{"compound": "YPO4", "space_group": "I4_1/amd", "system": "on the lattice of YAsO4", "experiment": "unstrained YPO4 (I41/amd): optical gap 8.55 eV (powder, 7 K, exciton peak in VUV luminescence excitation spectrum)", "method": "HSE06@PBE", "calculated band gap [eV]": 6.99}
{"compound": "YLuN2", "space_group": "P4/mmm", "method": "GGA-PBE", "calculated band gap [eV]": 0.00}
{"compound": "HfZrSiGeO8", "space_group": "I-4", "method": "PBE0@PBE", "calculated band gap [eV]": 6.87}
{"compound": "HfTiO4", "space_group": "Pmn2_1", "system": "-1.5% uniaxial strain along [010]", "experiment": "HfTiO4 (orthorhombic, Pbcn): optical gap 3.42 eV (film, annealed, indirect allowed transition, XPS Hf:Ti 0.38:0.62, optical absorption)", "method": "GGA-PBEsol", "calculated band gap [eV]": 3.45}
{"compound": "Na2SiO3", "space_group": "Cmc21", "method": "revPBE", "calculated band gap [eV]": 4.27}
{"compound": "HgSbO2", "space_group": "R-3m", "method": "r2SCAN meta-GGA", "calculated band gap [eV]": 0.00}
{"compound": "TiZn3", "space_group": "Pm-3m", "system": "on the lattice of VZn3", "method": "WC", "calculated band gap [eV]": 0.00}
{"compound": "fluorite CaF2", "experiment": "band gap 12.1 eV (bulk)", "method": "GGA-PBE", "calculated band gap [eV]": 7.75}
{"compound": "Sb2GaAs3", "space_group": "P3m1", "method": "PW91", "calculated band gap [eV]": 0.00}
{"compound": "dwornikite (H2NiSO5)", "system": "-1% uniaxial strain along [001]", "method": "DFT-LDA", "calculated band gap [eV]": 0.83}
{"compound": "BaSrMo2O6", "space_group": "P4/mmm", "system": "+2% biaxial strain in the (110) plane", "method": "GGA-PBEsol", "calculated band gap [eV]": 0.00}
{"compound": "PbCdSeTe", "space_group": "R3m", "system": "at 1.5 GPa", "method": "HSE06 hybrid DFT", "calculated band gap [eV]": 0.38}